Calculated properties

[DFT-PBEsol] CuFeS2 (P-4m2) (remark: doubtful): E_form = -0.30 eV per atom; vs experimental value: CuFeS2 (I-42d): formation enthalpy -194 kJ/mol (at 298.15 K, from equilibrium measurements)
[DFT-PBEsol] BaBi2S4 (Cmcm): E_form = -0.92 eV per atom
[DFT (LDA)] LaB2C (R-3m): E_form = -0.45 eV per atom
[rVV10] CuSnBi (R-3m): E_form = 0.08 eV per atom
[SevenNet-0 (machine-learned potential)] RbIn3I4 (Cmmm): E_form = -0.85 eV per atom
[DFT-HSE06] TaAgCu4 (F-43m): E_form = 0.17 eV per atom
[DFT-PBEsol] CoAu2In2 (P-3m1): E_form = 0.09 eV per atom
[DFT-r2SCAN] LaRuIrAsP (C222): E_form = -0.99 eV per atom